formula	symmetry	functional	result	experiment
EuB2OF6	P-1, #2	r2SCAN+rVV10	density 4.56 g/cm³; energy above competing phases 41 meV/atom; cohesive energy 5.67 eV/atom	-
antiperovskite Ni3ZnC	-	PBE	net magnetic moment 0.00 μB/atom	-
ScCo3C	Pm-3m, #221	r2SCAN	bulk modulus 174 GPa	-
ferroelectric LiNbO3	-	r2SCANh	volume 10.5 Å³/atom	volume = 10.61 Å³/atom (293 K, diffraction)
Pt2Si	P-62m, #189	PBE	bulk modulus 201 GPa	-
CrNbVO6	P42nm, #102	r2SCAN	density 5.15 g/cm³; cohesive energy 6.19 eV/atom	-
FePa2O6	P42/mnm, #136	r2SCAN+U	calculated least direct gap 2.00 eV	-
PbLu2Se4	Cmc21, #36	HSE06+D3	formation energy -1.67 eV/atom	-
SmZn4	C2/m, #12	PBE	shear modulus 25.4 GPa; Young's modulus 68 GPa	-
Ca2MnMoO6	R-3, #148	r2SCAN+U	formation energy -2.58 eV/atom	-
K2MoCl4	P4/mmm, #123	HSE06	calculated band gap 3.33 eV	-
LiGd2MnO6	P21/c, #14	PBE	net magnetic moment 1.60 μB/atom	-
Co3(AsO4)2	R-3m, #166	r2SCAN+rVV10	density 5.48 g/cm³; energy above competing phases 63 meV/atom; cohesive energy 4.69 eV/atom	Co3(AsO4)2 (P21/c): density = 5.2 g/cm³ (single crystal, X-ray density, X-ray diffraction)
CaMnN2	I-42d, #122	PBEsol	largest atomic moment 1.02 μB; magnetisation 0.00 T; size of the spin polarisation at Fermi level 0.0 %; lead of parallel spins over the best other order -39 meV per magnetic atom	-
BaCu2TiS4	Ama2	PBE	formation energy -1.19 eV/atom	-
Na3Mn4O8	C2/m, #12	PBE	largest atomic moment 3.12 μB; magnetisation 0.07 T; lead of parallel spins over the best other order -85 meV per magnetic atom	-